## SnHfSe(111) surface in P4/nmm, #129
r2SCAN results
surface formation energy: 0.50 J/m²

## Zr4Cu2N in Fd-3m
HSE06 results
calculated energy gap: 0.00 eV

## Al6Ni5(112) surface in Immm, #71, no spin
r2SCAN results
surface formation energy: 1.90 J/m²

## Ba2PdGa in R3m
optB86b-vdW results
theoretical density: 5.09 g/cm3
energy above the convex hull of competing phases: 10 meV/atom
DOS at the Fermi level: 1.10 per eV per atom

## SnBeAg2S4(110) surface in I-42m, #121
r2SCAN+rVV10 results
remark: may be polar
surface formation energy: 0.63 J/m²

## Cr5Si3 in I4/mcm, (101) surface, no spin
PBEsol results
surface formation energy: 2.69 J/m²

## Ru2ScSi in Fm-3m, #225
r2SCAN results
ΔE_f: -0.70 eV atom⁻¹

## beta-NaFeO2-type magnesium silicon nitride, neutral nitrogen-site vacancy (V(N))
r2SCAN results
change in net spin moment caused by a single vacancy: 1 μB

## Ir2MnTa in Fm-3m, #225
r2SCAN results
total magnetic moment per atom: 1.41 μB/atom

## InCdAgS3 in Pna2_1, #33
r2SCAN results
volume: 24.9 Å3/atom

## lanthanum oxytelluride (La2O2Te) in I4/mmm, #139
the study of doping limits (r2SCAN, against HSE06's band edges) results
n-type pinning energy below the CBM: -0.74 eV
VBM-referenced Fermi energy at the hole-doping limit: -0.29 eV
lower of the n-type and p-type doping limits: -0.74 eV

## Fe21Mn2B6(111) surface in Fm-3m, #225
r2SCAN results
remark: on (111), next to Fe and Mn
r2SCAN dissociative adsorption energy of H2 (adjacent fragments): -1.38 eV

## ordered Mg1.5Cd0.5Au3(103) surface in P2_1/m, #11
r2SCAN results
electron work function: 4.32 eV

## IrLaGe3(110) surface in I4mm, #107
r2SCAN results
electron work function: 4.01 eV

## Hf2ZrO in Cc
r2SCAN results
surface energy γ of the lowest-energy face in its most stable termination: 1.87 J/m²
work function of the most stable termination of the lowest-energy surface: 3.79 eV

## WNbLiO6 in R3, #146
r2SCAN results
ΔE_f: -2.57 eV atom⁻¹

## barium metaniobate (BaNb2O6) in Pmma, #51, (100) slab
HSE06, as a correction to r2SCAN+rVV10 results
remark: from the mean of two faces 1.3 eV apart; about 0.9 eV more on a face of like energy; the crystal distorts in a learned potential
HSE06 ionisation potential (IP): 6.69 eV
E_vac − E_CBM (HSE06, most stable face): 3.40 eV

## alpha-AuTi
PBEsol results
volume: 16.4 Å3/atom
lab value: AuTi (Pm-3m): volume = 17.23 Å³/atom (diffraction)

## ScLa3O6 in P2_1/c, #14
r2SCAN results
weighted surface energy γ̄ (Wulff shape): 0.96 J/m²
surface area fraction of the dominant form on the equilibrium crystal shape: 31 %
flatness of the equilibrium crystal habit: 1.03
elongation of the equilibrium crystal shape: 1.036
degree of sphericity of the equilibrium crystal habit: 0.93
energy of formation of a 5 nm nanocrystal: -3.552 eV atom⁻¹

## MgFe2O9As2 in Pnma, #62
r2SCAN+U results
bulk elastic modulus: 68 GPa

## Heusler MnCo2Ge, pair: Ge Mn
PET-OMATPES, in a cluster expansion on structures that the potential relaxed and DFT didn't results
critical temperature for disordering predicted by a machine-learned interatomic potential's cluster expansion: 3370 K
temperature for complete loss of chemical long-range order from an MLIP cluster expansion (CE): 3620 K
antisite fraction at 1000 K from an MLIP-based cluster expansion: 0.0 %
energy of ordering from the cluster expansion of a machine-learned force field: 102 meV/atom

## Al2CuAgTe4(100) surface in I-4, #82
the study of adsorption in HSE06 (starting from r2SCAN's structures) results
HSE06 adsorption energy of CO: -0.62 eV

## ordered MoSe0.5S1.5 in P3m1, #156, neutral molybdenum-site vacancy (V(Mo)), Mo-rich
r2SCAN+rVV10 results
defect formation energy: 6.68 eV

## BiTiNbO6 in Pna21
r2SCAN+rVV10 results
G: 81 GPa
modulus of elasticity: 208 GPa